{"compound": "LiLaSnP₂", "space_group": "C2/m, #12", "method": "r2SCAN", "average volume per atom [A^3/atom]": 25.6}
{"compound": "KMg4AsP2", "space_group": "R-3m", "method": "r2SCAN+rVV10", "average volume per atom [A^3/atom]": 23.6}
{"compound": "ZrNBr", "space_group": "R-3m", "observed": "ZrNBr (Pmmn): volume 21.37 Å³/atom (diffraction)", "method": "PBE", "average volume per atom [A^3/atom]": 21.1}
{"compound": "ThAu₂In", "space_group": "Fm3̄m, #225", "observed": "volume 22.09 Å³/atom (diffraction)", "method": "r2SCAN", "average volume per atom [A^3/atom]": 22.8}